Simulation summary

When Ca2La2Pd2CuAg (space group Cm, #8) is calculated with PBEsol, the density of electronic states g(E) within roughly 0.4 eV on either side of the Fermi level is 0.681 states/eV per atom, the Hill-averaged shear modulus G_H is 20.63 GPa, the Young's modulus (Voigt–Reuss–Hill average) is 55.05 GPa, the maximum zone-centre vibrational frequency of the computational cell is 192.3 cm-1, the excess enthalpy over a mechanical mixture of Amm2 CaLaPdCu and Amm2 CaLaPdAg is 3.085 meV atom⁻¹ and the Poisson's ratio ν_H in the Hill approximation is 0.334.

When a neutral vacancy on the magnesium sublattice (V_Mg) in MgTiNi4 (space group F-43m, #216) (supercell size: 24 atoms, reference: pure elements) is calculated with MACE-MPA-0 (machine-learned potential), the defect formation energy is 2.19 eV.

When Pt2Se3Te (space group C2/m, #12) is calculated with MS-PBEl (remark: doubtful: it includes the strain energy of another functional's geometry), the E_form is -0.34 eV per atom.

When the (11-20) surface of CuInO3 (space group R3m) (10.2 Å film) is calculated with OFR2 (remark: doubtful: the cells may differ in a second way, such as a distortion that only some of them made, so their differences needn't come from the stated change), the computed lowest direct bandgap is 0.246 eV.

We ran r2SCAN+D3(BJ) on a neutral Se-on-Sn antisite (site 4 of 4) in Sn4S6SeTe (space group P3m1) (36-atom cell) and found that its mean radial displacement of the defect's first coordination shell (positive outward) is -0.019 Å and its greatest distance moved by any host atom is 0.026 Å.

As measured, undoped CaMoO4 (tetragonal scheelite, I41/a) has a band gap of 3.79 eV (powder, UV-vis diffuse reflectance). When a substitutional palladium impurity at the calcium site (Pd_Ca) in powellite (calcium molybdenum oxide) (sublattice concentration 1/4) is calculated with HSE06, the computed width of the largest electronic gap close to E_F is 3.068 eV, the computed E_gap (HOMO-LUMO) is 3.068 eV, the total magnetic moment per cell is 2 Bohr magnetons and the largest on-site spin moment is 1.420 Bohr magnetons.

When Sr4As3PF4 (space group Cm, #8) is calculated with PET-MAD-S 1.6 (machine-learned potential), the Hill-averaged shear modulus G_H is 22.89 GPa, the Young's modulus (Voigt–Reuss–Hill average) is 60.47 GPa, the maximum zone-centre vibrational frequency of the computational cell is 335.3 cm-1, the excess enthalpy over a mechanical mixture of Cmcm SrAsF and Cmcm SrPF is 1.183 meV atom⁻¹, the Poisson's ratio ν_H in the Hill approximation is 0.321 and the polycrystalline longitudinal sound velocity is 4.342 km/s.

When a substitutional niobium impurity at the hafnium site (Nb_Hf) in RaSrHfSnO6 (space group F-43m, #216) (sublattice concentration 1/4) is calculated with HSE06, the total magnetic moment per cell is 1 Bohr magnetons and the largest on-site spin moment is 0.757 Bohr magnetons.

We ran LDA on a (11-20) slab of NiBiTe (space group P3m1, #156) (d_slab = 12.0 Å) (remark: doubtful: it includes the strain energy of another functional's geometry) and found that its surface energy per unit area is 0.84 J m⁻².

We ran r2SCAN+D3(BJ)-ATM on HfMoO4 (space group I41/amd, #141) and found that its E_form is -2.85 eV per atom.

When a neutral Al-on-Ni antisite (next to 8 Al) in IrNi3CuAl5 (space group P4mm) (40-atom cell, from the pure elements) is calculated with OFR2 (remark: doubtful: it includes the strain energy of another functional's geometry), the defect formation energy is 1.61 eV.

We ran HSE06 on a slab model of the (100) surface of Pd8SbTe2 (approximately 7 Å thick, indexed in the unit cell of the ordered structure) (remark: doubtful) and found that its work function is 4.63 eV.

We ran r2SCAN+D3(BJ) on a neutral native tin interstitial (Sn_i) in Zr3SnTe8 (space group P63mc, #186) (24-atom host supercell) and found that its density of electronic states g(E) within roughly 0.4 eV on either side of the Fermi level is 0.293 states/eV per atom.

We ran LDA on Mg2Sc6C (space group Fm-3m, #225) and found that its density of electronic states g(E) within roughly 0.4 eV on either side of the Fermi level is 1.224 states/eV per atom.

When a substitutional lead impurity at the iron site (Pb_Fe) in K2TlFeO4 (space group I-4, #82) (sublattice concentration 1/4) is calculated with HSE06 (remark: not the ground state), the computed E_gap (HOMO-LUMO) is 0.422 eV, the total magnetic moment per cell is 14 Bohr magnetons and the largest on-site spin moment is 4.082 Bohr magnetons.

We ran HSE06 on a (11-20) slab of HgSbP (space group P3m1, #156) (d_slab = 9.6 Å) and found that its computed lowest direct bandgap is 0.563 eV.

We ran r2SCAN+D3(BJ) on a neutral vacancy on the titanium sublattice (V_Ti) (site 1 of 2) in Cu2Ti3O8 (space group C2/m, #12) (26-atom host supercell) (remark: not the ground state) and found that its total magnetic moment per cell is 0.057 Bohr magnetons and its largest on-site spin moment is 0.030 Bohr magnetons.

When a neutral vacancy on the cobalt sublattice (V_Co) in Ti5Co3 (space group P63/mcm, #193) (32-atom host supercell) is calculated with r2SCAN, the density of electronic states g(E) within roughly 0.4 eV on either side of the Fermi level is 1.088 states/eV per atom.

We ran r2SCAN on a substitutional zinc impurity at the aluminum site (Zn_Al) in Fe2AlB2 MAB phase (10% Zn doping) and found that its density of electronic states g(E) within roughly 0.4 eV on either side of the Fermi level is 0.233 states/eV per atom, its spin polarization near the Fermi level is 18.62 %, its total magnetic moment per cell is 28.87 Bohr magnetons and its largest on-site spin moment is 1.570 Bohr magnetons.

When a (100) slab of SrCrNiP2 (space group I-4m2, #119) (d_slab = 7.6 Å) is calculated with PBEsol (remark: doubtful), the work function is 3.97 eV.

We ran PBEsol on Ba3SrIr4 (space group Pm, #6) and found that its volume is 28.9 Å3/atom.

When a (11-20) slab of Mg2Cd2Se3Te (space group R3m, #160) (d_slab = 8.7 Å) is calculated with r2SCAN, the computed lowest direct bandgap is 2.204 eV.

When a neutral vacancy on the phosphorus sublattice (V_P) in Y3PBi2 (space group P-3m1, #164) (supercell size: 24 atoms, reference: pure elements) is calculated with r2SCAN, the defect formation energy is 4.28 eV.

When a neutral vacancy on the aluminum sublattice (V_Al) in Zr5AlSb3 (space group P63/mcm, #193) (supercell size: 36 atoms, reference: pure elements) is calculated with r2SCAN, the defect formation energy is 1.27 eV.

We ran HSE06 on a substitutional hafnium impurity at the tantalum site (Hf_Ta) in TaAs (tantalum monoarsenide) (space group I41md, #109) (sublattice concentration 1/18) (remark: doubtful: it includes the strain energy of another functional's geometry) and found that its substitutional energy is -0.85 eV.

We ran PBEsol on a (11-20) slab of Ti3VCN3 (space group R3m, #160) (d_slab = 4.4 Å) and found that its density of electronic states g(E) within roughly 0.2 eV on either side of the Fermi level is 0.534 states/eV per atom.

We ran r2SCAN on a neutral As vacancy in AlB2P2As (space group Cmc21) (72-atom cell) and found that its greatest distance moved by any host atom is 2.364 Å.

When a neutral native oxygen interstitial (O_i) in BeO (beryllium monoxide) (space group Pm-3n, #223) (48-atom host supercell) is calculated with HSE06, the greatest distance moved by any host atom is 0.691 Å.

When a (11-20) slab of CsZnAs (space group P-6m2, #187) (d_slab = 4.2 Å) is calculated with PBEsol, the surface energy per unit area is 0.33 J m⁻².

We ran PBEsol on a neutral native nickel interstitial (Ni_i) in Y2Ni2Te (space group P-6m2, #187) (supercell size: 35 atoms, reference: pure elements) and found that its defect formation energy is 0.27 eV.

We ran HSE06 on a neutral vacancy on the zinc sublattice (V_Zn) in La3ZnO (space group Imma, #74) (supercell size: 30 atoms, reference: pure elements) (remark: doubtful: it includes the strain energy of another functional's geometry) and found that its defect formation energy is 1.78 eV.

We ran PBEsol on LaPtGe2 (space group Cmcm, #63) and found that its E_form is -0.98 eV per atom.